Hf2NbS3Te3 (P3m1) / rev-vdW-DF2 / volume: 24.5 Å³ per atom
C4H12I4N2 (P-1, No. 2), at 8 GPa / DFT (PBEsol) / volume: 10.6 Å³ per atom; vs expt.: C4H12I4N2 (P-1) at ambient pressure: volume 14.74 Å³/atom (295 K, diffraction)
alpha-HgS, +0.75% biaxial strain in the (11-20) plane / SevenNet-0+D3(BJ) (machine-learned potential) / volume: 24.2 Å³ per atom; vs expt.: unstrained HgS (P3221): volume 23.55 Å³/atom (diffraction)
CF5NS2 (P-1, No. 2), -1% biaxial strain in the (100) plane / r²SCAN+D3(BJ) / volume: 14.1 Å³ per atom; vs expt.: unstrained CF5NS2 (P-1): volume 15.72 Å³/atom (diffraction)
La2PdGa3 (Fmmm, No. 69) / DFT (r2SCAN) / volume: 23.5 Å³ per atom
AgNbO3 (R-3, No. 148) / DFT (PBEsol) / volume: 13.2 Å³ per atom; vs expt.: AgNbO3 (Pbcm): volume 12.15 Å³/atom (292 K, diffraction)
Cu4LiAl (C2/m, No. 12), +2% uniaxial strain along [001] / hybrid DFT (HSE06) / volume: 12.5 Å³ per atom
B2 IrAl (Pm-3m, No. 221) / vdW-DF-cx / volume: 13.6 Å³ per atom
Ni2Cu3 (Immm, No. 71), -1% biaxial strain in the (100) plane / hybrid DFT (HSE06) (remark: doubtful) / volume: 11.7 Å³ per atom
Ga4NPAs2 (P-4m2, No. 115) / GFN1-xTB (tight binding) / volume: 20.4 Å³ per atom
ScTaZn4 (P63mc, No. 186) / r²SCAN+SOC / volume: 15.5 Å³ per atom
WAlS4 (C2/m) / DFT (r2SCAN) / volume: 19.0 Å³ per atom